ScNi2B2C (I4/mmm): calculated and measured properties

Lattice constant a
- lab: 3.37 Å (powder)
- calculated, DFT-r2SCAN: 3.362 Å
- calculated, DFT-PBEsol: 3.348 Å

Superconducting temperature
- lab: 15 K (approximate; metastable phase quenched from high temperature)
- lab: 15.5 K (LuNi2B2C type)
- calculated, isotropic Eliashberg theory in PBEsol: 12.8 K
- calculated, isotropic Eliashberg theory in r2SCAN: 22.8 K
- calculated, anisotropic Eliashberg theory in r2SCAN: 24.2 K
- calculated, anisotropic Eliashberg theory in PBEsol: 15.8 K

Band gap
- lab: 0 eV (a metal, no gap)
- calculated, PBEsol+DMFT: 0.00 eV
- calculated, DFT (LDA): 0.00 eV
- calculated, r2SCAN+rVV10: 0.00 eV
- calculated, DFT-PBEsol: 0.00 eV
- calculated, DFT-HSE06: 0.00 eV
- calculated, LDA (VWN): 0.00 eV
- calculated, DFT-r2SCAN: 0.00 eV
- calculated, optB86b-vdW: 0.00 eV
- calculated, PBEsol+SOC: 0.00 eV
- calculated, vdW-DF3-opt2: 0.00 eV

Lattice constant c
- lab: 10.703 Å (powder)
- lab: 10.68 Å (298 K, metastable phase)
- calculated, DFT-PBEsol: 10.57 Å
- calculated, DFT-r2SCAN: 10.61 Å